First-principles data

Q: What does vdW-DF2 give for monoclinic Nb3Ta3As3Sb2P (space group C2, No. 5) (at 6 GPa)?
A: The calculated band gap is 0.0 eV.

Task: estimate the DFT (r2SCAN) result for layered hexagonal MoMgN2 (ε = +2% along [0001], all other strain components zero).
Answer: mean distance to the nearest neighbour 2.139 Å, shortest distance from Mg to its first shell of neighbours 2.173 Å and longest distance from Mg to its first shell of neighbours 2.173 Å

Q: What does PBE0 give for ScAlSi2O7 (space group C2) (on the lattice of LuAlSi2O7)?
A: The calculated band gap is 7.0 eV.

Task: estimate the DFT-PBEsol result for tetragonal PdPtFeTa (space group I-4m2, No. 119) (remark: without LO-TO splitting).
Answer: top optical phonon 184 cm-1

Task: estimate the DFT-PBEsol result for HfNbGaC (space group P-3m1).
Answer: bulk modulus 169 GPa

Q: What does hybrid DFT (HSE06) give for monoclinic HfPbO3 (space group Cm, No. 8)?
A: The calculated band gap is 3.6 eV.
Measurements on HfPbO3 (perovskite, Pbam) find a band gap of 3.4 eV (optical measurement).

Task: estimate the BEEF-vdW result for orthorhombic SnBa3S4 (space group Pmm2, No. 25) (at 6 GPa).
Answer: calculated band gap 1.0 eV

Q: What does DFT-PBEsol give for trigonal NiSrTeO6 (space group P312, No. 149) (+3.6% biaxial strain parallel to (0001), zero out-of-plane strain)?
A: The lowest optical phonon at the zone centre (negative if imaginary) is 105.1 cm⁻¹.

Q: What does r²SCAN+D3(BJ) give for rhombohedral MgCaSbI (space group R-3m, No. 166)?
A: The energy of formation is -1.3 eV/atom.

Q: What does DFT-PBEsol give for orthorhombic CoW2B2 (space group Immm, No. 71)?
A: The bulk modulus is 360 GPa.

Q: What does DFT (r2SCAN) give for cubic RhYLiSb (space group F-43m, No. 216)?
A: The calculated band gap is 0.9 eV.

Q: What does mBEEF give for cubic RuCa2 (space group Fm-3m, No. 225)?
A: The density of states within about 0.2 eV of the Fermi level is 0.884 states/eV per atom and the mean Fermi velocity is 2.086 10⁵ m/s.

Task: estimate the PET-OMat-S (machine-learned potential) result for tetragonal ZnCdGe2P4 (space group I-4, No. 82).
Answer: volume 22 Å³/atom

Task: estimate the hybrid DFT (HSE06) result for ellisite (Tl3AsS3) (space group R3m) (on the lattice of Tl3SbS3).
Answer: calculated smallest direct gap 2.011 eV

Q: What does DFT-PBEsol give for orthorhombic NiNbMo (space group Ima2, No. 46)?
A: The phonon-limited resistivity at 300 K is 61 μΩ cm.

Q: What does DFT (r2SCAN) give for rhombohedral AuScS2 (space group R3m, No. 160)?
A: The volume is 21 Å³/atom.

Task: estimate the DFT (r2SCAN) result for V2Pt3Zn (space group P4/mmm) (-1.5% uniaxial strain along [001]) (remark: without LO-TO splitting).
Answer: top optical phonon 309 cm-1

Task: estimate the DFT (r2SCAN) result for monoclinic Al2Ca6O (space group C2/m, No. 12).
Answer: volume 27 Å³/atom

Task: estimate the hybrid DFT (HSE06) result for Mg4HgSeTe4 (space group I-4).
Answer: volume 32 Å³/atom

Task: estimate the HISS+SOC result for tetragonal TaTe4 (space group P4/mcc, No. 124) (uniaxial strain ∥ [001]: -0.8%).
Answer: calculated band gap 0.0 eV
As measured, unstrained TaTe4 (P4/mcc) has a band gap of 0 eV (metallic, no gap).

Q: What does DFT (r2SCAN) give for Sc4InGaN6 (space group C2/m)?
A: The hole mass (harmonic mean over directions) is 0.566 m_e.

Task: estimate the hybrid DFT (HSE06) result for monoclinic RbClF2 (space group C2/m, No. 12).
Answer: calculated band gap 5.5 eV

Q: What does optB88-vdW give for tetragonal Cu4KS3 (space group P4/mmm, No. 123)?
A: The volume is 18 Å³/atom.

Task: estimate the DFT-PBEsol result for trigonal GaRbPH (space group P3m1, No. 156).
Answer: elastic Debye temperature 314.3 K